Computed values

| Formula | Symmetry | Case | Functional | Remark | Result | expt. |
|---|---|---|---|---|---|---|
| SrAuSi3 | I4mm | - | B3LYP | - | Debye temperature (ΘD) 304 K | Debye temperature = 410 K (BaNiSn3 type, polycrystal, calorimetric, specific heat) |
| δ-TiH2 | Fm-3m | - | OFR2 | - | lattice parameter a 4.382 Å | a = 4.44 Å (fcc) |
| Sr4V2O4(Se2O5)(SeO3)4 | Fdd2 | - | HSE06+D3 | - | mean atomic volume 14.4 Å³/atom | volume = 14.90 Å³/atom (296 K, diffraction) |
| inverse perovskite lithium barium fluoride | - | - | r²SCAN0 | - | static relative permittivity 12.2 | static permittivity = 11.71 (cubic) |
| iron orthosilicate | Pnma | - | r²SCAN | - | local spin moment on Fe 3.42 μB | ordered moment = 4 μB (for Fe, 4.2 K, Fe I site) |
| Sr3Ga3TaSi2O14 | P321 | - | DFT-LDA | - | lattice parameter a 8.181 Å; unit-cell edge length c 5.015 Å | a = 8.293, c = 5.077 Å (single crystal, single-crystal X-ray diffraction) |
| Na2In2SiS6 | Cc | - | SCAN | - | lattice parameter a 12.012 Å; length of lattice vector b 7.836 Å; unit-cell edge length c 12.272 Å; beta 108.44 degrees | - |
| chalcopyrite cadmium germanium phosphide | I-42d | - | LAK | - | lattice parameter a 5.853 Å; unit-cell edge length c 10.956 Å | a = 5.741, c = 10.775 Å |
| NaCl-type holmium nitride | - | - | r²SCANh | - | formation enthalpy -2.04 eV per atom | formation enthalpy = -356 kJ/mol (rock salt) |
| Ba2In2Se5 | Pbca | - | GGA-PBE | - | lattice parameter a 12.489 Å; length of lattice vector b 13.862 Å; unit-cell edge length c 13.422 Å | a = 12.225, b = 13.657, c = 13.182 Å (diffraction, on the paper's own axes) |
| yttrium nickel borocarbide | I4/mmm | - | PBE0 | - | magnetic moment per atom 0.00 Bohr magnetons per atom | - |
| chalcopyrite copper gallium sulfide | I-42d | - | optB86b-vdW, under hydrostatic pressure | - | bulk modulus 81 GPa | bulk modulus = 96 GPa |
| L12 scandium trialuminide | - | - | PBE0 | - | mean atomic volume 17.1 Å³/atom | - |
| TiAu2 | I4/mmm | - | vdW-DF2 | in its own antiferromagnetic order | magnetic moment per atom 0.00 Bohr magnetons per atom | - |
| LiZnPO4 | Cc | - | r²SCAN | - | E_coh 4.87 eV per atom | - |
| thenardite (sodium sulphate) | Fddd | - | r²SCAN | of the electrons alone, at long wavelengths | birefringence Δn 0.0146 | size of the birefringence = 0.015 (thenardite, single crystal, at 589 nm) |
| wolframite-type iron tungstate | - | - | GGA-PBEsol | in its own antiferromagnetic order | magnetic moment per atom 0.00 Bohr magnetons per atom | - |
| B2 cesium bromide | - | - | r²SCAN | - | speed of sound for longitudinal waves 2.53 km s⁻¹; transverse sound velocity vt 1.46 km s⁻¹ | longitudinal speed of sound = 2.464 km/s (CsCl structure, polycrystal, derived from elastic constants and density, VRH average), transverse speed of sound = 1.413 km/s (CsCl type, single crystal, 286 K, Hill average of single-crystal constants, ultrasonic pulse) |
| fluorite calcium fluoride | - | - | r²SCANh | - | single-crystal elastic constant C33 174 GPa; single-crystal elastic constant C44 36.0 GPa; single-crystal elastic constant C66 36.0 GPa | C44 = 33.8 GPa (298 K, ultrasonic pulse superposition), C66 = 33.8 GPa (fluorite, single crystal) |
| CsTbCdSe3 | Cmcm | - | rev-vdW-DF2 | - | mean atomic volume 31.2 Å³/atom | volume = 31.23 Å³/atom (153 K, diffraction) |
| fcc copper | - | - | vdW-DF2 | - | speed of sound for longitudinal waves 4.27 km s⁻¹; transverse sound velocity vt 2.02 km s⁻¹; Debye temperature (ΘD) 282 K | longitudinal speed of sound = 4.7 km/s (polycrystal, 293 K), transverse speed of sound = 2300 m/s (fcc), Debye temperature = 315 K (fcc, mean value) |
| NaBa2Cu3S5 | C2/m | - | r²SCAN+rVV10 | - | E_coh 4.24 eV per atom | - |
| bcc molybdenum | - | - | HSEsol | - | mean atomic volume 15.2 Å³/atom | volume = 15.59 Å³/atom (diffraction) |
| ordered chalcopyrite zinc tin phosphide | - | - | r²SCANh | - | rigidity modulus μ of the isotropic aggregate 44.6 GPa; E (polycrystalline average) 112 GPa; isotropic Poisson's ratio 0.254; single-crystal elastic constant C11 115 GPa; single-crystal elastic constant C12 55.4 GPa; single-crystal elastic constant C13 55.7 GPa | - |
| zirconium trisulfide | P2_1/m | - | vdW-DF-cx | - | lattice parameter a 5.106 Å; length of lattice vector b 3.607 Å; unit-cell edge length c 8.951 Å; beta 97.32 degrees | a = 5.124, b = 3.624, c = 8.98 Å (diffraction, on the paper's own axes) |
| alpha-lithium oxide | - | on the r2SCAN structure | r²SCAN0 | - | calculated band-gap energy 7.84 eV | band gap = 8.0 eV |
| vacancy-ordered double perovskite rubidium hexabromostannate | - | - | revPBE+D3 | - | mean atomic volume 34.5 Å³/atom | - |
| tetragonal thallium indium ditelluride | I4/mcm | - | BEEF-vdW | - | lattice parameter a 8.824 Å; unit-cell edge length c 7.403 Å | a = 8.494 Å |
| 1T-NiTe2 | P-3m1 | - | optB88-vdW | - | formation enthalpy -0.21 eV per atom | formation enthalpy = -21 kcal/mol (298 K) |
| Nb2CAs MAX phase | - | - | BEEF-vdW | - | rigidity modulus μ of the isotropic aggregate 119 GPa; E (polycrystalline average) 299 GPa; isotropic Poisson's ratio 0.252; single-crystal elastic constant C11 323 GPa; single-crystal elastic constant C12 107 GPa; single-crystal elastic constant C13 156 GPa | - |
| kamiokite (Fe2Mo3O8) | - | - | PBE+U | - | calculated band-gap energy 1.41 eV | band gap = 1.0 eV (polar hexagonal A2Mo3O8 (kamiokite type), single crystal, optical transmittance) |
| Cs2W3O9(TeO3) | P6_3 | - | vdW-DF2 | - | bulk modulus 51 GPa | - |